Computed values

Crystal, Symmetry, lab value, Functional, Result
Pb2TiO(SeO3)2ClF, P21, band gap 3.34 eV (monoclinic), HSE, computed lowest direct bandgap 3.82 eV; computed band-gap energy (incl. SOC) 3.73 eV; computed direct band gap with SOC 3.82 eV
C22H12MnO8, P-1, -, HSE, computed lowest direct bandgap 3.29 eV
ordered LiMg0.5Cd0.5Bi, P-4m2, -, r2SCAN+rVV10, computed lowest direct bandgap 0.24 eV; computed band-gap energy (incl. SOC) 0.00 eV
KAuO, I4/mmm, -, r²SCAN, computed lowest direct bandgap 2.08 eV; computed band-gap energy (incl. SOC) 1.76 eV
Co3MnO8, P63mc, -, HSE, computed lowest direct bandgap 2.51 eV
K2SrCdBi2, Pmc21, -, r2SCAN+rVV10, computed lowest direct bandgap 0.14 eV; computed band-gap energy (incl. SOC) 0.00 eV
Pb4Zn2Si3O11(SO4), P21, -, HSE, computed lowest direct bandgap 4.82 eV; computed band-gap energy (incl. SOC) 4.42 eV; computed direct band gap with SOC 4.45 eV
C22H38N2O6S2, P-1, -, r2SCAN+rVV10, computed lowest direct bandgap 3.39 eV
LaAcBiN, P4/nmm, -, HSE, computed lowest direct bandgap 0.22 eV; computed band-gap energy (incl. SOC) 0.00 eV
Sr2Zn3O5, Immm, -, HSE, computed lowest direct bandgap 2.61 eV; computed band-gap energy (incl. SOC) 2.01 eV
RbCu2OsCl8, P-1, -, HSE, computed lowest direct bandgap 0.67 eV
NaAgPbCl4, Imma, -, r2SCAN+rVV10, computed lowest direct bandgap 3.60 eV; computed band-gap energy (incl. SOC) 3.01 eV
C7H6ClN5, P21/c, -, HSE, computed lowest direct bandgap 4.73 eV; computed band-gap energy (incl. SOC) 4.69 eV
K2TiS3, C2/c, -, HSE, computed lowest direct bandgap 2.12 eV; computed band-gap energy (incl. SOC) 2.12 eV
Cs2NaPuBr6, Fm-3m, -, r2SCAN+rVV10, computed lowest direct bandgap 1.12 eV; computed band-gap energy (incl. SOC) 0.88 eV
SrHfO3, P4/mbm, "SrHfO3 (Pnma): band gap 6.1 eV (film, spectroscopic ellipsometry); SrHfO3 (cubic perovskite, Pm-3m): band gap 6.1 eV", HSE, computed lowest direct bandgap 5.48 eV; computed band-gap energy (incl. SOC) 5.24 eV; computed direct band gap with SOC 5.33 eV
Ca2GdRuO6, Pc, -, r²SCAN, computed lowest direct bandgap 1.57 eV
C15H15FN2O2, P-1, -, HSE, computed lowest direct bandgap 4.34 eV; computed band-gap energy (incl. SOC) 4.32 eV
InIrSe3, C2/m, -, r²SCAN, computed lowest direct bandgap 0.95 eV; computed band-gap energy (incl. SOC) 0.64 eV
Tl2VI4Cl2, C2/m, -, r2SCAN+U+rVV10, computed lowest direct bandgap 0.56 eV; computed band-gap energy (incl. SOC) 0.48 eV
Y2Co(SO4)2(TeO3)2, P-1, -, HSE, computed lowest direct bandgap 4.80 eV; computed band-gap energy (incl. SOC) 4.73 eV
TlGaSb2O8, Cmmm, -, HSE, computed lowest direct bandgap 2.13 eV; computed band-gap energy (incl. SOC) 2.10 eV; computed direct band gap with SOC 2.15 eV
LiNb3O8, Cmcm, "LiNb3O8 (P21/c): band gap 3.71 eV (powder, diffuse reflectance), band gap 3.76 eV (powder, diffuse reflectance)", HSE, computed lowest direct bandgap 4.20 eV; computed band-gap energy (incl. SOC) 4.15 eV
TaMnFeGe, F-43m, -, r²SCAN, computed lowest direct bandgap 0.76 eV; computed band-gap energy (incl. SOC) 0.52 eV